Simulation summary

r2SCAN+rVV10 predicts that CrFe4Pd in No. 216 has a mean atomic volume of 13.2 Å³ per atom.
DFT-PBEsol gives HfAg2In in No. 10 a mean atomic volume of 19.2 Å³ per atom.
DFT-HSE06 predicts that KTl2TaO4 in No. 8 has a mean atomic volume of 22.2 Å³ per atom.
rVV10 gives HfZrS3Se in No. 6 (uniaxial strain ε = -2% along [001]) a mean atomic volume of 23.5 Å³ per atom.
DFT-PBEsol predicts that InAlBP3 in No. 156 has a mean atomic volume of 18.9 Å³ per atom.
DFT-r2SCAN predicts that Ta2NbWRu2 in No. 65 (under an applied pressure of 20 GPa) has a mean atomic volume of 15.0 Å³ per atom.
In the lab, unstrained RuB2 (Pmmn) shows a volume of 8.97 Å³/atom (diffraction). r2SCAN+SOC gives ReB2-type ruthenium diboride in No. 194 (uniaxial strain ε = +2% along [0001]) a mean atomic volume of 9.0 Å³ per atom.
DFT (LDA) gives CdSb2 in No. 98 a mean atomic volume of 30.0 Å³ per atom.